Formula & Symmetry & System & Method & Remark & Result & experiment \\
\hline
Fe & Fm$\bar{3}$m, cubic & +1.2% shear, axes [001] and [110] & PBEsol+SOC & - & near-Fermi-level density of states (DOS, window half-width ≈ 0.2 eV) 1.632 states/eV per atom; largest local magnetic moment (spin contribution) 0.406 Bohr magnetons; largest absolute orbital contribution to an atom's magnetic moment 0.010 Bohr magnetons & unstrained Fe (fcc, Fm-3m): ordered moment = 0.7 μB (for Fe, metastable fcc phase) \\
In$_{2}$Ga$_{5}$PBi$_{6}$ & R3m, rhombohedral & - & PET-OMAD-S (machine-learned potential) & - & lowest zone-center optical phonon frequency (negative if imaginary) 16.56 cm^-1 & - \\
CuKRbAs & P2$_{1}$/m, monoclinic & - & HSE06 & - & formation energy per atom -0.42 eV/atom & - \\
ordered W$_{1.5}$Mo$_{1.5}$Ni & P4mm, tetragonal & - & MACE-MPA-0 (machine-learned potential) & without LO-TO splitting & highest phonon wavenumber at q = 0 (without LO–TO splitting) 191 cm^-1 & - \\
AgCsSe & Cmcm, orthorhombic & - & PBEsol & - & mean atomic volume 38.8 Å3/atom & - \\
hexagonal YSi$_{2}$ & - & +2.25% shear, axes [1$\bar{1}$00] and [11$\bar{2}$0] & LDA & - & near-Fermi-level density of states (DOS, window half-width ≈ 0.2 eV) 0.581 states/eV per atom; mean carrier speed at the Fermi energy 6.814 10⁵ m/s & - \\
Sn$_{3}$Ag$_{3}$Cu$_{4}$ & P3m1, trigonal & - & PBEsol & doubtful & near-Fermi-level density of states (DOS, window half-width ≈ 0.2 eV) 0.361 states/eV per atom & - \\
6H-SiC & P6$_{3}$mc, hexagonal & initialized in form 1 of P63mc & PET-OMAD-S (machine-learned potential) & - & mean atomic volume 10.3 Å3/atom & volume = 10.36 Å³/atom (6-layer polytype, diffraction) \\
Au$_{2}$TaNb$_{2}$ & I4/mmm, tetragonal & - & r2SCAN+SOC & - & formation energy per atom -0.20 eV/atom & - \\
C$_{2}$H$_{6}$IAs & Pbca, orthorhombic & - & HSE06+D3 & - & mean atomic volume 14.7 Å3/atom & - \\
Ga$_{4}$YLaCa$_{2}$Si$_{4}$ & C2/m, monoclinic & lattice parameters set to Ca$_{2}$LaYAl$_{4}$Si$_{4}$ values & r²SCAN & - & near-Fermi-level density of states (DOS, window half-width ≈ 0.4 eV) 0.367 states/eV per atom & - \\
Zn$_{2}$SrRb$_{2}$S$_{4}$ & C2/m, monoclinic & - & PBEsol & - & average Sr-site bond length (10 nearest neighbors) 3.148 angstrom & - \\
CuO$_{2}$F & C222$_{1}$, orthorhombic & under biaxial strain of -3% in the (001) plane & r2SCAN+D3(BJ) & doubtful & strain-induced change in total energy 9.961 meV atom⁻¹ & - \\
ordered AlP$_{0.5}$As$_{0.5}$ & P4/mmm, tetragonal & - & r²SCAN & - & formation energy per atom -0.30 eV/atom & - \\
AlInSrF$_{6}$ & P312, trigonal & - & PBEsol & - & lowest zone-center optical phonon frequency (negative if imaginary) -31.22 cm^-1 & - \\
In$_{4}$IrSc$_{5}$ & P4/mmm, tetragonal & - & PBEsol & - & formation energy per atom -0.60 eV/atom & - \\
AlFeRu$_{2}$ & Fm$\bar{3}$m, cubic & under biaxial strain of -1.6% in the (110) plane & HSE06 & not the ground state & magnetic moment per atom 0.80 μ_B/atom & - \\
WNiO$_{4}$ & P2/c, monoclinic & - & PBEsol & - & largest local magnetic moment (spin contribution) 1.506 Bohr magnetons; median energy of optical excitations 3.674 eV & ordered moment = 2.25 μB (for Ni, by neutron diffraction, on a single crystal) \\
Sc$_{3}$As$_{2}$S & P6$_{3}$/mmc, hexagonal & - & r²SCAN & - & near-Fermi-level density of states (DOS, window half-width ≈ 0.4 eV) 0.333 states/eV per atom & - \\
MgCdSc3Ag & I4/mmm & -1% biaxial strain in the (110) plane & PBEsol & - & near-Fermi-level density of states (DOS, window half-width ≈ 0.4 eV) 1.017 states/eV per atom; strain-induced change in total energy 1.316 meV atom⁻¹; ⟨σ$_{∥}$⟩ (tension positive) -0.892 GPa & - \\
MnCo5Tl6 & Cmmm & - & PET-OMat-S (machine-learned potential) & - & bulk modulus 114 GPa & - \\
Ag$_{2}$Sb$_{2}$MnSe$_{6}$ & C2/m, monoclinic & - & MS0 & - & magnetic moment per atom 0.38 μ_B/atom & - \\
NbKRb$_{2}$O$_{4}$ & I$\bar{4}$2m, tetragonal & - & AM05 & - & electron effective mass 0.61 m₀ & - \\
SnI$_{3}$Br & Pmn2$_{1}$, orthorhombic & - & PET-MAD-S 1.6+D3(BJ) (machine-learned potential) & - & formation energy per atom -0.77 eV/atom & - \\
Li7TaO6 & R3 & +2.25% shear strain between [0001] and [11-20] & HSE06 & - & average nearest-neighbor distance 1.913 angstrom; shortest Li–X distance (X in the first shell) 1.850 angstrom; maximum distance from Li to its first-shell neighbors 2.077 angstrom & - \\
L21 Fe$_{2}$TiGe & - & - & SG4 & doubtful: the gap is so narrow that the bands may be crossed or inverted & theoretical minimum direct band gap 0.177 eV & - \\
Li$_{3}$SbS$_{3}$ & R$\bar{3}$, rhombohedral & under biaxial strain of +1% in the (0001) plane & r²SCAN & - & unit cell dimension a 7.181 angstrom; c 19.98 angstrom; mass density 2.666 g cm⁻³; average nearest-neighbor distance 2.475 angstrom; shortest S–X distance (X in the first shell) 2.470 angstrom; maximum distance from S to its first-shell neighbors 2.505 angstrom & - \\
Zn$_{3}$Hg$_{2}$SnSe$_{6}$ & C2, monoclinic & - & r²SCAN & - & unit cell dimension a 6.846 angstrom; b lattice parameter 11.81 angstrom; c 6.830 angstrom; mass density 7.577 g cm⁻³; average nearest-neighbor distance 2.672 angstrom; conventional unit-cell parameter β 109.1 deg & - \\
Ni$_{3}$GeS$_{4}$ & Pmm2, orthorhombic & - & HSE06 & - & near-Fermi-level density of states (DOS, window half-width ≈ 0.2 eV) 0.380 states/eV per atom & - \\
Ti$_{3}$Y$_{4}$O$_{12}$ & R$\bar{3}$, rhombohedral & - & HSE06 & - & mass density 5.378 g cm⁻³; average nearest-neighbor distance 1.985 angstrom; unit cell dimension a 5.406 angstrom; c 25.30 angstrom; average first-shell bond length around the Y site 2.419 angstrom & - \\
alpha-MoB$_{2}$ & P6/mmm, hexagonal & under biaxial strain of -1.5% in the (11$\bar{2}$0) plane & r2SCAN-L & - & mean atomic volume 8.6 Å3/atom & unstrained MoB2 (P6/mmm): volume = 8.14 Å³/atom (diffraction) \\
SnTi$_{3}$O & Pm$\bar{3}$m, cubic & - & rVV10+SOC & - & theoretical bandgap energy 0.00 eV & - \\